First-principles data

Zr₂Au (I4/mmm, #139)
functional: r2SCAN
ρ: 9.93 g/cm3
decomposition energy (negative if stable): -2 meV/atom
cohesive energy per atom: 5.39 eV/atom
Fermi-level density of states: 0.42 per eV per atom

4H-SiC co-doped with Al (10^17.55 cm⁻³) and Sn (10^16.2 cm⁻³) and grown at 1500 °C with an anion share of 0.8
functional: VASP (PBEsol with hybrid band edges)
remark: in holes, at the solubility limit
doping limit in cm⁻³ (log10): 16.76

La₂CdSe₄(112) surface (I4̄2d, #122)
functional: r2SCAN+rVV10
surface energy σ: 0.6 J/m^2

Si: the Si(001) surface with 1 N, 1 O and 1 Si added, structure 9f1f5d
functional: our DFT code (PBEsol)
energy change from the start: -1.26 eV

Si:B (N_B = 10^19.45 cm⁻³, T_growth = 1200 °C)
functional: VASP (PBEsol with hybrid band edges)
remark: in holes, at the solubility limit
doping limit in cm⁻³ (log10): 19.95

NbOCl₂F (P4̄2₁m, #113)
functional: HSE06
calculated lowest direct bandgap: 4.15 eV

wurtzite LaN (P63mc), (11-20) surface
functional: r2SCAN+rVV10
surface energy σ: 1.0 J/m^2

WSiO₅ (P4/n, #85)
functional: r2SCAN+rVV10
volume per atom: 12 Å³ per atom

CaNi₃Zn₂(101̄0) surface (P6/mmm, #191)
functional: RPBE
RPBE adsorption energy of N: -0.74 eV

NaCaVO4 (Cmcm)
functional: r2SCAN
volume per atom: 14 Å³ per atom
experimental value: volume 13.80 Å³/atom (diffraction)

ZnAs₂ (C222₁, #20)
functional: r2SCAN+rVV10
total magnetic moment per atom: 0.0 μB/atom

La₂Rh₂Ga(111̄) surface (C2/c, #15)
functional: PET-MAD, on structures that it relaxed and DFT didn't
remark: on (11−1), with the saddle 0.31 eV below the gas
activation energy for dissociative chemisorption of N₂(g) (ML potential energies and geometries): 0.00 eV

NiScThN₃ (Imm2, #44)
functional: r2SCAN+rVV10
ρ: 8.42 g/cm3
decomposition energy (negative if stable): 122 meV/atom
cohesive energy per atom: 6.36 eV/atom

Ag₂TeCl₆ (P3̄1m, #162)
functional: DD-r2SCANH with spin-orbit coupling
calculated Eg: 2.4 eV

La₂Be₂SiO₇ (P4̄2₁m, #113), ion: Cu, by: interstitial, directions: 1
functional: r2SCAN (on a learned potential's structures, which DFT didn't relax again where its forces were small, with any size correction from that potential's own relaxations)
Cu interstitial migration energy Em: 0.88 eV

CaCu5-type LaCu5 (P6/mmm), (10-10) surface
functional: learned potential, on a structure that it relaxed and DFT didn't
ΔE_H* (MLFF energy and relaxation, not DFT-relaxed): -0.68 eV
MLIP adsorption energy of CH₃ at the MLIP-relaxed geometry, without DFT relaxation: 0.12 eV
MLIP adsorption energy of H relative to that of CH₃ (MLIP-relaxed structure, no DFT relaxation): -0.80 eV